{"compound": "Ge4 S2 Se1 Te1", "space_group": "Cm", "system": "(010) surface plane, 4.0 Å film", "method": "GGA-PBE", "remark": "doubtful: it includes the strain energy of another functional's geometry", "surface formation energy [J/m^2]": 0.14}
{"compound": "LiTaO₃ (lithium tantalate)", "space_group": "Cmcm", "system": "substitutional F on the O site (next to 2 Li and 1 Ta), 16.7% F", "method": "GGA-PBE", "remark": "doubtful", "M_tot per cell [Bohr magnetons]": 0.214, "largest local spin magnetic moment μ_spin [Bohr magnetons]": 0.081}
{"compound": "fcc thorium", "method": "r²SCAN", "mean atomic volume [Å³/atom]": 31.9, "measured": "volume = 32.86 Å³/atom (diffraction)"}
{"compound": "Al1 Na1 Si1", "system": "thin (100)-oriented layer, about 8 Å thick, with Sn for the outermost Al", "method": "PBE+D3(BJ)", "E_vac − E_F [eV]": 3.66}
{"compound": "orthorhombic platinum silicide", "space_group": "Pnma", "system": "(010) surface plane, 7.3 Å film", "method": "optB86b-vdW", "electronic DOS in a window of about ±0.4 eV centered on the Fermi energy [states/eV per atom]": 0.415}
{"compound": "Cd1 Hg3 Pb2 Se2 Te4", "space_group": "Cm", "method": "LAK", "remark": "doubtful: it includes the strain energy of another functional's geometry", "ΔH_mix relative to PbCd₂SeTe₂ (Cm) and PbHg₂SeTe₂ (Cm) [meV atom⁻¹]": 3.879}
{"compound": "CuI (copper iodide)", "space_group": "P3m1", "system": "ultrathin sheet, 4 layers", "method": "PBE+D3(BJ)", "cleaving energy [J/m^2]": 0.34}
{"compound": "Al5 In1", "space_group": "C2/m", "method": "GGA-PBE", "electronic DOS in a window of about ±0.4 eV centered on the Fermi energy [states/eV per atom]": 0.392}
{"compound": "SiO₂ (silicon dioxide)", "space_group": "C2", "system": "substitutional F on the O site (site 3 of 5), 1 in 16", "method": "GGA-PBEsol", "remark": "doubtful", "energy of substitution [eV]": 2.98}
{"compound": "hexagonal molybdenum phosphide", "system": "(11-20) surface plane, 11.3 Å film", "method": "GGA-PBE", "surface formation energy [J/m^2]": 2.37}
{"compound": "Li₄NH (lithium nitride hydride)", "space_group": "I4₁/a", "system": "(110) surface plane, 8.5 Å film", "method": "LAK", "electron affinity (EA) [eV]": 1.55}
{"compound": "antiperovskite Sr3PbO", "space_group": "Pm-3m", "method": "PBE+D3(BJ)", "maximum zone-centre phonon frequency ω_max of the modelled cell [cm⁻¹]": 251.6}
{"compound": "BN", "space_group": "F-43m", "method": "GFN1-xTB (tight binding)", "shear modulus (VRH average) [GPa]": 359.3, "Young's modulus E in the Hill approximation [GPa]": 824.6, "C11 [GPa]": 752.0, "C12 [GPa]": 208.6, "C44 [GPa]": 433.3, "measured": "shear modulus = 399 GPa (zincblende, single crystal, Brillouin scattering), Young's modulus = 850 GPa (cubic, polycrystal, bulk, 100 nm indent depth, nanoindentation), C11 = 820 GPa (cubic, 298 K), C12 = 190 GPa (cubic (c-BN)), C44 = 480 GPa"}
{"compound": "C1 N5 Zr6", "space_group": "P2/m", "system": "neutral Zr monovacancy (site 2 of 4), 24-atom cell", "method": "GGA-PBEsol", "average outward displacement of the defect's nearest neighbors [Å]": 0.104, "max. displacement of host atoms [Å]": 0.114}
{"compound": "In2 Lu3 Pt3 Sn1", "space_group": "Amm2", "method": "PET-OMAD-S (machine-learned potential)", "remark": "doubtful: the cell and its end members may not have kept one structure", "ΔH_mix relative to LuPtSn (P-62m) and LuPtIn (P-62m) [meV atom⁻¹]": -5.242}
{"compound": "Al2TaNbO8", "space_group": "Cm", "method": "GGA-PBEsol", "formation energy from the elements [eV/atom]": -2.70}